Task: estimate the HSE06 result for the (110) facet of Ta-V-W compound Ta3VW4 [#123] (thickness t = 4.5 Å).
Answer: computed bandgap 0.00 eV

Q: What does r²SCAN give for a (100) surface slab of hafnium telluride Hf2Te (t ≈ 8 Å, outermost Hf atoms replaced with Ti)?
A: The density of states N(E) averaged over approximately E_F ± 0.2 eV is 0.752 states/eV per atom, the spin polarization around the Fermi energy is 5.98 % and the largest local spin magnetic moment μ_spin is 1.146 μ_B.

Task: estimate the PET-OMat-S (machine-learned potential) result for the yttrium erbium nickel silicide YErNi6Si4 [#191] (remark: not the ground state).
Answer: bulk elastic modulus 152 GPa

Q: What does r²SCAN give for Na substituting for Si in Zr2Si [I4/mcm] (1 in 8)?
A: The density of states N(E) averaged over approximately E_F ± 0.4 eV is 0.590 states/eV per atom.

Task: estimate the LDA result for the (100) facet of CaC2-type BaO2 (thickness t = 9.4 Å).
Answer: conduction band minimum below the vacuum level 1.88 eV

Q: What does r²SCAN give for neutral antisite copper on the titanium sublattice (Cu_Ti) (next to 4 Cu and 8 Ti) in Ti-Cu compound Ti3Cu [#123] (32-atom supercell) (remark: doubtful: the average over energy may be far from the value at the Fermi level itself, and can even change the other way)?
A: The density of states N(E) averaged over approximately E_F ± 0.4 eV is 0.983 states/eV per atom.

Task: estimate the PBEsol result for a neutral Y vacancy (site 2 of 3) in Y7Rh3 [P63mc] (40-atom cell, Y-rich).
Answer: E_f 2.92 eV

Q: What does LDA give for the (100) surface of WCo2Ni [I4/mmm] (9.0 Å film) (remark: doubtful: it includes the strain energy of another functional's geometry)?
A: The surface formation energy is 3.60 J/m2.

Task: estimate the vdW-DF-cx result for the (110) facet of B2 PtAl [#221] (thickness t = 6.5 Å).
Answer: density of states N(E) averaged over approximately E_F ± 0.2 eV 0.418 states/eV per atom

Q: What does PET-OMat-S (machine-learned potential) give for the Pd-Zn compound PdZn5 [#38]?
A: The average volume per atom is 14.8 Å3/atom.

Task: estimate the PBEsol+U result for the (110) facet of TiGeO4 [#12] (thickness t = 3.5 Å) (remark: doubtful: it includes the strain energy of another functional's geometry).
Answer: surface formation energy 0.66 J/m2

Q: What does r²SCAN give for the (10-10) facet of Zr-Cu-Al compound ZrCuAl [#189] (thickness t = 17.0 Å)?
A: The mean NN distance is 2.578 Å, the film thickness t from the outermost nuclear positions is 15.74 Å and the minimum nearest-neighbour distance is 2.504 Å.

As measured, MgTe (P63mc) has a volume of 33.00 Å³/atom (diffraction).
Q: What does r²SCAN give for NiAs-type MgTe?
A: The average volume per atom is 26.3 Å3/atom.

Task: estimate the vdW-DF-cx result for a neutral aluminum monovacancy (V_Al) (next to 3 Ni and 3 Pt) in Pt-Ni-Cu-Al compound Pt2NiCuAl6 [#156] (30-atom supercell).
Answer: density of states N(E) averaged over approximately E_F ± 0.4 eV 0.265 states/eV per atom

Task: estimate the PBEsol result for a neutral sodium interstitial (Na_i) in sodium thallium arsenide Na2TlAs [#11] (32-atom cell, chemical potentials of the pure elements) (remark: doubtful: the cells may differ in a second way, such as a distortion that only some of them made, so their differences needn't come from the stated change).
Answer: E_f 0.28 eV

Q: What does r²SCAN give for the (100) facet of Ti-V-Ir compound Ti4VIr3 [#139] (thickness t = 6.5 Å)?
A: The surface formation energy is 2.18 J/m2.

Q: What does optB88-vdW give for a neutral sulfur monovacancy (V_S) (site 2 of 9) in a sheet of HfSn4S9Se (30-atom supercell) (remark: doubtful)?
A: The VBM depth below vacuum is 5.75 eV.

Q: What does HLE16 give for a lithium-on-sodium substitution (Li_Na) (11-fold site) in sodium cobalt oxide Na3CoO2 [#136] (substituted fraction x = 1/24)?
A: The net spin magnetization integrated over the cell is 16 μ_B and the largest local spin magnetic moment μ_spin is 1.975 μ_B.

Task: estimate the PBEsol result for MgCuPI [Pmm2].
Answer: lattice parameter a 3.654 Å, lattice parameter b 4.281 Å and c 6.401 Å

Task: estimate the r2SCAN+D3(BJ) result for a neutral Sn-on-Pd antisite in PdSn2 [Fm-3m] (24-atom cell, Sn-rich) (remark: doubtful).
Answer: E_f 1.58 eV

Task: estimate the HSE06 result for a bismuth-on-tellurium substitution (Bi_Te) in AuSbTe [#15] (substituted fraction x = 1/12).
Answer: computed largest energy gap near the Fermi level 0.280 eV and computed HOMO-LUMO gap 0.000 eV

Task: estimate the PBEsol result for O substituting for F (site 3 of 4) in SrY2F8 [C2] (1 in 24).
Answer: net spin magnetization integrated over the cell 1 μ_B and largest local spin magnetic moment μ_spin 0.813 μ_B

Task: estimate the MACE-MPA-0 (machine-learned potential) result for the W-Pt-Ni compound WPtNi [#107].
Answer: average volume per atom 14.1 Å3/atom

Task: estimate the HSE06 result for a neutral P-on-As antisite in Y6As2PTe3 [P-1] (36-atom cell).
Answer: density of states N(E) averaged over approximately E_F ± 0.4 eV 0.302 states/eV per atom

Task: estimate the BEEF-vdW result for a neutral Ni vacancy (site 1 of 5) in Ni7Sn8 [P2/m] (30-atom cell).
Answer: density of states N(E) averaged over approximately E_F ± 0.4 eV 0.439 states/eV per atom

Task: estimate the HSE06+D3(BJ) result for Zr2Sn3S3Se7 [Cm].
Answer: computed largest energy gap near the Fermi level 0.637 eV and computed HOMO-LUMO gap 0.637 eV

Q: What does HSE06 give for the (101) facet of Mg-Ta-Pt compound Mg2TaPt3 [#123] (thickness t = 11.1 Å) (remark: doubtful: it includes the strain energy of another functional's geometry)?
A: The surface formation energy is 1.90 J/m2.

Q: What does HSE06 give for the (100) surface of Pd4Au3Sn [I4/mmm] (10.4 Å film) (remark: doubtful: it includes the strain energy of another functional's geometry)?
A: The surface formation energy is 1.11 J/m2.

Q: What does HSE06 give for the calcium lanthanum zirconium oxide CaLa2ZrO6 [#14]?
A: The formation energy is -3.49 eV per atom.

Q: What does vdW-DF3-opt1 give for the (101) surface of HfV2Ga4 [I4/mmm] (8.0 Å film) (remark: doubtful: it includes the strain energy of another functional's geometry)?
A: The surface formation energy is 1.74 J/m2.

Task: estimate the PBEsol result for the lanthanum scandium palladium antimonide La2ScPd4Sb3 [#115].
Answer: formation energy -0.97 eV per atom

Task: estimate the HSE06 result for a palladium-on-copper substitution (Pd_Cu) in stannite Cu2ZnGeSe4 [#121] (substituted fraction x = 1/8) (remark: doubtful: it includes the strain energy of another functional's geometry).
Answer: ΔE_sub 1.05 eV